Simulation summary

cristobalite-type boron phosphate (I-4, no. 82), on the r2SCAN structure; evGW0; calculated band gap 11.64 eV
monoclinic Cs2ZnGe3S8 (P2_1/c, no. 14); r²SCANh (remark: it relaxed far from the starting structure); calculated band gap 3.27 eV [experimental value: Cs2ZnGe3S8 (phase not stated): band gap 3.32 eV]
half-Heusler zirconium nickel tin, on the r2SCAN structure; r²SCANh; calculated band gap 0.88 eV [experimental value: band gap 0.46 eV (activation of high-temperature resistivity)]
trigonal rubidium hexafluorozirconate (P-3m1, no. 164); B3LYP; calculated band gap 9.31 eV